Q: What does derived from displacements and Berry phases for the dielectric response (r2SCAN+U) give for W2GdRbO8 [C2/c]?
A: The average frequency of the IR-active modes is 183 1/cm.

Task: estimate the r2SCAN result for the (01-11) surface of Sc2MoO6 [P321].
Answer: surface energy γ 0.98 J m⁻²

Q: What does vdW-DF3-opt2 give for MoBiO4 [Pnna] (remark: the magnetic order is undecided)?
A: The net spin moment is 0.00 μB per atom.

Q: What does r2SCAN give for Y4ZrN5 [I4/mmm]?
A: The V/N is 14.0 Å³ per atom.

Q: What does r2SCAN+rVV10 give for the (010) Ag3PSe4 surface [Pmn21]?
A: The E_vac − E_VBM is 5.27 eV.

Q: What does HSE06 give for MnGd6Po2 [P-62m] (remark: without scattering by electrons or spins, k-mesh untested; metallic, and in good metals electrons carry most of the heat; the lattice part leaves out scattering by electrons, so may be too high)?
A: The lattice contribution to the a-axis thermal conductivity at 300 K (HSE06 + BTE) is 1.02 W/mK, the lattice thermal conductivity along the b axis at 300 K from the Boltzmann transport equation with HSE06 is 1.02 W/mK, the HSE06 κph(300 K) along the crystallographic c axis from the Peierls–Boltzmann equation is 1.34 W/mK, the isotopically pure mean κL at 300 K (HSE06, BTE) is 1.13 W/mK and the maximum directional lattice thermal conductivity κ_lat at T = 300 K (BTE with HSE06 force constants) is 1.34 W/mK.

Q: What does r2SCAN give for the (012) orthorhombic GaLuO3 surface?
A: The surface energy γ is 1.60 J m⁻².

Q: What does r2SCAN give for the (001) surface of Hf4GaSi [P4/mcc]?
A: The work function Φ is 4.43 eV.

Task: estimate the Boltzmann equation in r2SCAN+U result for MoLaO3 [Pnma] (temperature: 300, grain: 50).
Answer: mean relative phonon linewidth at 300 K (BTE, r2SCAN+U) 2.20 % and proportion of κ_lat due to intermode phonon tunnelling at 300 K (Boltzmann transport, r²SCAN+U) 7.12 %

Q: What does r2SCAN give for the (321) A15 Nb3Ge surface?
A: The surface energy γ is 2.09 J m⁻².

Q: What does r2SCAN give for V5AlC2 [Immm]?
A: The net spin moment is 0.00 μB per atom.

Task: estimate the r2SCAN+rVV10 result for corundum-type Ta2Mg4O9.
Answer: net spin moment 0.00 μB per atom

Task: estimate the r2SCAN+rVV10 result for Ag2SiTe2Se [Cmc21].
Answer: net spin moment 0.00 μB per atom

Task: estimate the phonons alone in r2SCAN, at 300 K result for Ga3NiZr2 [Cm].
Answer: r2SCAN electron mean free path at 300 K, including any spin-orbit correction 4.8 nm and intrinsic (phonon-limited) resistivity ρe-ph at T = 300 K (r²SCAN plus SOC correction, if any) 41.41 μΩ-cm

Task: estimate the r2SCAN+U result for TiMnLiO4 [P4322].
Answer: net spin moment 0.00 μB per atom

Q: What does r2SCAN give for 4H-ZnSe?
A: The V/N is 22.7 Å³ per atom.
Experiment gives ZnSe (F-43m) a volume of 22.55 Å³/atom (diffraction).